{"compound": "NaLaOS", "space_group": "P4/nmm, tetragonal", "method": "GGA-PBE", "remark": "doubtful", "directionally averaged hole effective mass (harmonic mean) [m_e]": 0.748}
{"compound": "hafnium niobium oxide HfNbO4", "space_group": "R-3m, rhombohedral", "system": "uniaxially strained by +3.6% along [0001], zero transverse strain", "method": "r²SCAN", "density of states within about 0.2 eV of the Fermi energy [states/eV per atom]": 0.916, "applied uniaxial stress (σ > 0 for tension) [GPa]": 11.60}
{"compound": "8H-ZnS", "space_group": "P63mc, hexagonal", "system": "+1.2% biaxial strain parallel to (0001)", "method": "r²SCAN", "lattice constant a [Å]": 3.855, "c [Å]": 24.73, "ρ [g cm⁻³]": 4.067, "average nearest-neighbour interatomic distance [Å]": 2.337, "min. Zn–1NN distance [Å]": 2.336, "largest Zn–ligand distance in the first coordination shell [Å]": 2.351, "expt.": "unstrained ZnS (8H, P63mc): a = 3.82, c = 24.96 Å; unstrained ZnS (phase not stated): density = 4.05 g/cm³"}
{"compound": "β-CrPO4", "space_group": "Cmcm", "system": "+3% biaxial strain in the (001) plane", "method": "rSCAN", "remark": "not the ground state", "magnetic moment per atom [μB per atom]": 0.50}
{"compound": "K2GeBr6", "space_group": "P4/mnc, tetragonal", "system": "in the K2SnBr6 lattice", "method": "PBE+D3(BJ)", "CBM effective mass [m_e]": 0.51}
{"compound": "W3Ta2C2N3", "space_group": "P3m1, trigonal", "system": "+1% biaxial strain parallel to (0001)", "method": "GGA-PBEsol", "lattice strain perpendicular to the (0001) planes [%]": -0.407}
{"compound": "PtPd2NiSi4", "space_group": "Pm", "system": "+2.4% biaxial strain in the (100) plane, other dimensions held", "method": "GGA-PBE", "remark": "doubtful", "total energy per atom referenced to zero strain [meV per atom]": 17.64}
{"compound": "MgZnO2", "space_group": "R3m", "system": "-1% biaxial strain in the (10-10) plane", "method": "GGA-PBE", "remark": "without LO-TO splitting", "highest Γ-point phonon frequency [cm-1]": 536}
{"compound": "SiZrN2", "space_group": "P4/mmm, tetragonal", "method": "PET-OMAD-S (machine-learned potential)", "modulus of rigidity (Hill average) [GPa]": 79.47, "Young's modulus (Voigt–Reuss–Hill average) [GPa]": 208.8, "c11 [GPa]": 359.8, "c12 [GPa]": 108.9, "c13 [GPa]": 101.6, "c33 [GPa]": 339.1}
{"compound": "Ge3Hf3N8", "space_group": "Pm, monoclinic", "method": "MACE-MPA-0 (machine-learned potential)", "remark": "without LO-TO splitting", "highest Γ-point phonon frequency [cm-1]": 746}
{"compound": "moncheite (PtTe2)", "method": "rev-vdW-DF2", "remark": "without LO-TO splitting", "highest Γ-point phonon frequency [cm-1]": 164}
{"compound": "zinc-blende InSb", "space_group": "F-43m", "system": "+2% uniaxial strain along [001]", "method": "GGA-PBE", "remark": "without LO-TO splitting", "highest Γ-point phonon frequency [cm-1]": 165, "expt.": "unstrained InSb (zincblende, F-43m): highest zone-centre phonon = 179.6 cm⁻¹ (300 K, polarized micro-Raman)"}
{"compound": "chalcopyrite MgSiN2", "system": "+1% uniaxial strain parallel to [110]", "method": "HSE06@PBE", "calculated band gap [eV]": 4.81, "expt.": "unstrained MgSiN2 (wurtzite-type superstructure, orthorhombic, Pna21): band gap = 5.6 eV (powder, X-ray absorption and emission spectroscopy)"}
{"compound": "manganese bismuth chloride Mn2BiCl", "space_group": "P3m1, trigonal", "method": "GGA-PBE", "remark": "doubtful: the gap is so narrow that the bands may be inverted", "directionally averaged hole effective mass (harmonic mean) [m_e]": 0.485}
{"compound": "ScOCl", "space_group": "P4/nmm, tetragonal", "method": "GGA-PBE", "remark": "doubtful", "c [Å]": 8.541}
{"compound": "calcium strontium platinum oxide CaSrPt2O6", "space_group": "P-6m2, hexagonal", "method": "GGA-PBEsol", "remark": "without LO-TO splitting", "highest Γ-point phonon frequency [cm-1]": 639}
{"compound": "Bi4Se3Te3", "space_group": "Pm, monoclinic", "system": "+1.5% biaxial strain parallel to (001)", "method": "PBE+D3(BJ)", "average volume per atom [Å^3/atom]": 30.9}
{"compound": "lithium zinc chromium fluoride LiZnCrF6", "space_group": "P-31c, trigonal", "method": "r²SCAN", "magnetic moment per atom [μB per atom]": 0.33}
{"compound": "MoSTe", "space_group": "R3m, rhombohedral", "method": "PBE+D2", "CBM effective mass [m_e]": 0.62}
{"compound": "Fe-Co-Pt compound FeCoPt", "space_group": "I4mm, tetragonal", "method": "PET-OMat-S (machine-learned potential)", "bulk modulus B_0 [GPa]": 182}
{"compound": "TeP2", "space_group": "P63/mmc, hexagonal", "method": "RPBE", "calculated band gap [eV]": 0.00}
{"compound": "tetragonal rutile SnO2", "system": "+1.5% uniaxial strain parallel to [001]", "method": "GGA-PBE", "calculated band gap [eV]": 0.86, "expt.": "unstrained SnO2 (P42/mnm): band gap = 3.54 eV"}
{"compound": "SbTe4", "space_group": "P4/mcc, tetragonal", "method": "GGA-PBEsol", "average volume per atom [Å^3/atom]": 31.1}
{"compound": "InAlO3", "space_group": "R3m", "system": "-1% biaxial strain in the (11-20) plane", "method": "AM05", "remark": "doubtful", "directionally averaged hole effective mass (harmonic mean) [m_e]": 1.504}
{"compound": "YPtSb", "space_group": "F-43m", "method": "CHGNet 0.3.0 (machine-learned potential)", "average volume per atom [Å^3/atom]": 24.2, "expt.": "volume = 23.05 Å³/atom (diffraction)"}
{"compound": "In6N5P", "space_group": "P3m1, trigonal", "method": "PBE+D3(BJ)", "formation energy [eV per atom]": 0.07}
{"compound": "CdCl2-type CoCl2", "system": "uniaxially strained by +1.6% along [11-20], zero transverse strain", "method": "vdW-DF-C09", "magnetic moment per atom [μB per atom]": 1.00}
{"compound": "lithium sodium fluoride Li4NaF5", "space_group": "I4/mmm, tetragonal", "system": "+3.38% [001]/[100] shear strain", "method": "vdW-DF-cx", "remark": "doubtful", "directionally averaged hole effective mass (harmonic mean) [m_e]": 2.422}
{"compound": "rhombohedral FeBiO3", "space_group": "R3c, rhombohedral", "system": "+0.75% biaxial strain parallel to (0001)", "method": "SevenNet-l3i5 (machine-learned potential)", "average volume per atom [Å^3/atom]": 13.1, "expt.": "unstrained FeBiO3 (R3c): volume = 12.48 Å³/atom (diffraction)"}
{"compound": "RbLiPb2Cl6", "space_group": "P4/mmm", "method": "GGA-PBE", "average volume per atom [Å^3/atom]": 36.4}
{"compound": "tantalum sulfide TaS2", "system": "sheet", "method": "PET-OMAD-S (machine-learned potential)", "remark": "without LO-TO splitting", "highest Γ-point phonon frequency [cm-1]": 375}
{"compound": "In2SbI", "system": "sheet", "method": "HSE", "calculated band gap [eV]": 1.79}